DFT results

wurtzite GaAs, shear strain of +1.8% between the [0001] and [1$\bar{1}$00] directions by r2SCAN+D4 → directionally averaged hole effective mass (harmonic mean) 0.147 m_e, median optical excitation energy 4.214 eV, strain energy per atom 0.855 meV/atom, shear stress σ$_s$ 0.675 GPa [experiment: unstrained GaAs (F-43m): hole mass = 0.5 m_e (averaged)]
Rh5Al3 (Cmmm), -1% biaxial strain in the (010) plane by CHGNet 0.3.0 (machine-learned potential) → V/N 13.8 Å3/atom
Ga$_2$Rh$_4$VMg (P4/mmm) by GGA-PBEsol → formation energy per atom -0.62 eV atom⁻¹
BaIrO2 (Cmcm), +2% biaxial strain in the (010) plane, other dimensions held by r2SCAN+SOC → DOS near E$_F$ (about ±0.2 eV) 0.419 states/eV per atom, mean in-plane stress (negative in compression) 3.662 GPa
Bi$_2$RuO$_6$ (C2/m), +0.8% (100) biaxial strain by r²SCAN → distance from Bi to its farthest first-shell neighbor 2.697 Å, strain perpendicular to the (100) plane -0.998 %
Ni$_2$TiW$_5$ (P$\bar{4}$m2) by HSEsol → DOS near E$_F$ (about ±0.2 eV) 0.672 states/eV per atom
BaAgCuSb2 (P4/nmm) by GGA-PBEsol → DOS near E$_F$ (about ±0.2 eV) 0.365 states/eV per atom, VRH shear modulus G 28.75 GPa, VRH Young's modulus 75.28 GPa, elastic constant C$_{11}$ 95.46 GPa, elastic constant C$_{12}$ 49.05 GPa, elastic constant C$_{13}$ 51.60 GPa
CuAuY$_2$ (Pmc2$_1$) by HSE06 → calculated VBM–CBM gap 0.00 eV
CAsF₅N₂OS₂ (No. 14) by HSE06+D3 (remark: doubtful) → electron effective mass 6.53 m_e
La4FeCuCo2Ge8 (Cm) by SevenNet-0 (machine-learned potential) → V/N 19.7 Å3/atom
WMnPbO$_6$ (P312) by r²SCAN → formation energy per atom -2.05 eV atom⁻¹
COS (R3m) by LDA (remark: without LO-TO splitting) → highest-frequency Γ mode without LO–TO splitting 2042 cm^-1 [experiment: COS (R3m): highest zone-centre phonon = 2004 cm⁻¹ (film, 65 K, infrared transmission at normal incidence)]
CdI2-type SiS$_2$ by rev-vdW-DF2 → median optical excitation energy 6.136 eV
Ga2AlAsP2 (C2221) by HSE06@PBE → calculated VBM–CBM gap 2.14 eV
Ta$_5$CN$_4$ (R$\bar{3}$m), P = 6 GPa by r²SCAN → V/N 10.6 Å3/atom
AlNiMoTa (F$\bar{4}$3m), +1.5% strain along the [001] axis, no transverse cell relaxation by SOGGA → DOS near E$_F$ (about ±0.2 eV) 0.514 states/eV per atom, Fermi-surface average of v$_F$ 2.316 10⁵ m/s, strain energy per atom 2.684 meV/atom, longitudinal stress in uniaxial tension (+) or compression (−) 4.184 GPa
HfSSe (C2/m) by rev-vdW-DF2 → electron effective mass 0.49 m_e
Sn$_2$C$_{13}$Si (P3m1) by PET-OMat-S (machine-learned potential) → lowest Γ-point phonon frequency excluding acoustic modes (imaginary reported as negative) 44.55 cm^-1
L12 AlFe$_3$ by HSE03 → DOS near E$_F$ (about ±0.2 eV) 0.409 states/eV per atom, near-E$_F$ spin polarization -21.90 %, largest local spin magnetic moment μ$_{spin}$ 2.787 Bohr magnetons [experiment: AlFe3 (Fm-3m): ordered moment = 1.46 μB (for Fe, Fe II site, average)]
CrRh6Ag (P4/mmm) by r²SCAN → net magnetic moment μ 0.11 μ_B/atom
UAsTe (P4/nmm) by AM05 → V/N 23.7 Å3/atom [experiment: volume = 25.36 Å³/atom (diffraction)]
RbKZrCl6 (I-4) by HLE16 (remark: doubtful) → electron effective mass 4.74 m_e
Ni$_2$Cu$_2$RhTa (Imm2) by HISS → DOS near E$_F$ (about ±0.2 eV) 0.414 states/eV per atom
YSiO (R-3m) by PBE0-1/3 → calculated lowest direct bandgap 2.579 eV, median optical excitation energy 5.739 eV